First-principles data

compound & symmetry & system & lab value & method & remark & result \\
\hline
stannite Cu2ZnGeS4 & I-42m & - & Debye temperature = 340 K (polycrystal, from elastic constants, from ultrasonic pulse-echo speeds of sound) & CHGNet 0.3.0 (machine-learned potential) & - & elastic constant C44 15.40 GPa; Poisson's ratio (Hill average) 0.426; longitudinal speed of sound in a polycrystal 4.360 km/s; transverse speed of sound in a polycrystal 1.564 km/s; elastic Debye temperature 198.1 K \\
monoclinic Zr$_{2}$TiGeO$_{8}$ & Cm, No. 8 & (010)-plane biaxial strain: -2.4% & - & SevenNet-0 (machine-learned potential) & - & volume 13.3 Å³ per atom \\
orthorhombic ordered Hf$_{0.75}$Zr$_{0.25}$C & Cmmm, No. 65 & +3% uniaxial deformation along [100] & - & GGA-PBEsol & - & calculated band gap 0.00 eV \\
HfTi3Si3Ge & Pm & +2.4% biaxial strain in the (010) plane & - & GGA-PBE & - & lattice constant a 5.232 Å; lattice constant b 3.641 Å; lattice constant c 6.848 Å; density 6.096 g/cm³; mean distance to the nearest neighbour 2.549 Å; shortest distance from Ti to its first shell of neighbours 2.567 Å \\
cubic SrCdDySbO$_{6}$ & F-43m, No. 216 & - & - & MACE-MPA-0 (machine-learned potential) & - & energy of formation -2.26 eV per atom \\
rutile SnO$_{2}$ & P4$_{2}$/mnm, No. 136 & - & shear modulus = 101.8 GPa (cassiterite (rutile structure), 298 K, isotropic average), Young's modulus = 263 GPa (298 K), C11 = 261.7 GPa (cassiterite (rutile structure), 298 K), C12 = 177.2 GPa (single crystal), C13 = 155.5 GPa (cassiterite (rutile structure), 298 K), C33 = 449.6 GPa (single crystal) & DFT-LDA & - & shear modulus (Hill average) 91.60 GPa; Young's modulus (Hill average) 239.5 GPa; elastic constant C11 246.8 GPa; elastic constant C12 180.1 GPa; elastic constant C13 154.8 GPa; elastic constant C33 428.5 GPa \\
orthorhombic TaSbSe$_{5}$ & Cmcm, No. 63 & - & - & GGA-PBE & - & density 3.469 g/cm³; mean distance to the nearest neighbour 2.546 Å; lattice constant a 8.491 Å; lattice constant b 16.28 Å; lattice constant c 9.663 Å; mean distance from the Se site to its 2 nearest neighbours 2.704 Å \\
tetragonal RuCuHg$_{2}$ & P4/mmm, No. 123 & - & - & GGA-PBE & - & volume 16.9 Å³ per atom \\
tetragonal ordered Ta$_{0.5}$Nb$_{0.5}$P & P4/mmm, No. 123 & - & - & DFT-LDA & doubtful & density of states within about 0.2 eV of the Fermi level 0.672 states/eV per atom; mean Fermi velocity 6.272 10⁵ m/s \\
SiO2 & P6222 & -0.5% uniaxial strain along [0001] & - & r²SCAN & - & mean transverse strain 0.208 % \\
half-Heusler LuNiSb & F-43m, No. 216 & - & - & GGA-PBE & - & shear modulus (Hill average) 60.26 GPa; Young's modulus (Hill average) 149.3 GPa; elastic constant C11 185.5 GPa; elastic constant C12 50.46 GPa; elastic constant C44 55.85 GPa \\
WC-type NbN & P-6m2 & +1% biaxial strain in the (0001) plane, other dimensions held & - & r²SCAN & - & lowest optical phonon at the zone centre (negative if imaginary) 503.1 cm⁻¹ \\
orthorhombic Ga$_{5}$NP$_{3}$As & Imm2, No. 44 & - & - & r2SCAN+D3(BJ) & - & hole mass (harmonic mean over directions) 0.210 m_e \\
HfZrTi2O8 & P422 & -4.5% uniaxial strain along [110] & - & MACE-MPA-0 (machine-learned potential) & - & energy relative to the unstrained cell 9.561 meV/atom; uniaxial stress, positive in tension -6.568 GPa \\
cubic HfPtSn & F-43m, No. 216 & - & - & DFT-LDA & - & mean electron mass 0.75 electron masses \\
orthorhombic Mg$_{2}$CrMn$_{2}$O$_{8}$ & Pmn2$_{1}$, No. 31 & - & - & r²SCAN & - & largest spin moment on one atom 2.920 μB \\
tetragonal Gd$_{2}$InGe$_{2}$ & P4/mbm, No. 127 & - & - & PBE+U & - & net moment 0.00 μB per atom \\
rhombohedral TaGe$_{2}$Sb & R3m, No. 160 & (0001)-plane biaxial strain: +2% & - & r2SCAN+rVV10 & - & density of states within about 0.2 eV of the Fermi level 0.510 states/eV per atom; mean Fermi velocity 3.606 10⁵ m/s; energy relative to the unstrained cell 6.916 meV/atom; mean in-plane stress, positive in tension 2.615 GPa \\
orthorhombic Hf$_{3}$NbO$_{8}$ & Amm2, No. 38 & +2.25% biaxial (001) strain at constant perpendicular cell length & - & WC & doubtful & density of states within about 0.4 eV of the Fermi level 0.305 states/eV per atom \\
ZrSnS4 & - & sheet & - & r²SCAN & - & electron affinity 6.32 eV \\
rock-salt SiC & - & - & SiC (3C, F-43m): Debye temperature = 1200 K (300 K); SiC (phase not stated): Poisson's ratio = 0.19 (298 K), longitudinal speed of sound = 12.5 km/s (macroscopically isotropic), transverse speed of sound = 7.7 km/s (ceramic, hot-pressed) & GGA-PBE & - & elastic constant C44 292.4 GPa; Poisson's ratio (Hill average) 0.170; longitudinal speed of sound in a polycrystal 11.24 km/s; transverse speed of sound in a polycrystal 7.085 km/s; elastic Debye temperature 1140 K \\
tetragonal Tl$_{2}$LiBiCl$_{6}$ & P4/mmm, No. 123 & - & - & PET-OMat-S (machine-learned potential) & - & volume 31.1 Å³ per atom \\
trigonal HfTaSnS$_{6}$ & P3m1, No. 156 & at 1 gigapascals & - & DFT-LDA & - & density of states within about 0.2 eV of the Fermi level 0.253 states/eV per atom \\
monoclinic TaSi$_{3}$C$_{2}$Ge$_{2}$ & Pm, No. 6 & -0.8% uniaxial deformation along [100] & - & GGA-PBE & - & density of states within about 0.2 eV of the Fermi level 0.175 states/eV per atom \\